Computed values

Li5NaP2 (P3m1, No. 156) by HSE06@PBE -> calculated energy gap 1.58 eV
MoSeTe3W (P3m1, No. 156), -0.75% (0001) biaxial strain by rev-vdW-DF2 -> calculated energy gap 0.65 eV
beta-Ge3N4 (P63/m, No. 176), -1% (0001) biaxial strain by revTPSS -> calculated energy gap 2.01 eV
Ge2SbScSe5, ultrathin sheet, +3% in-plane biaxial strain by HSE06 hybrid DFT -> calculated energy gap 0.93 eV
Cu3In2Li (P-3m1, No. 164) by AM05 -> calculated energy gap 0.00 eV
O2PbZn (P4mm, No. 99) by HSE06@PBE -> calculated energy gap 1.95 eV
CaO6PbTi2 (P4mm, No. 99), at p = 10 GPa by GLLB-SC -> calculated energy gap 3.67 eV
Ga2O3 (R-3), +1.2% uniaxial strain along [0001] by DFT (PBEsol) -> calculated energy gap 2.64 eV; vs measured: unstrained Ga2O3 (β): band gap 4.6 eV (bulk sample, REELS)
smithsonite (CO3Zn), uniaxially strained by -3.6% along [0001], zero transverse strain by HSE06@PBE -> calculated energy gap 5.99 eV
aktashite (As4Cu6Hg3S12), +3% [0001] uniaxial strain by r²SCAN0 -> calculated energy gap 2.09 eV
LiNaNb2O6 (R3, No. 146) by DFT (PBEsol) -> calculated energy gap 3.13 eV
Ga3InO6 (Cm, No. 8), -3% [100] uniaxial strain by HSE06@PBE -> calculated energy gap 3.34 eV; vs measured: In0.5Ga1.5O3 (alloy, monoclinic beta-Ga2O3 type (dominant), C2/m): band gap 4.55 eV (film)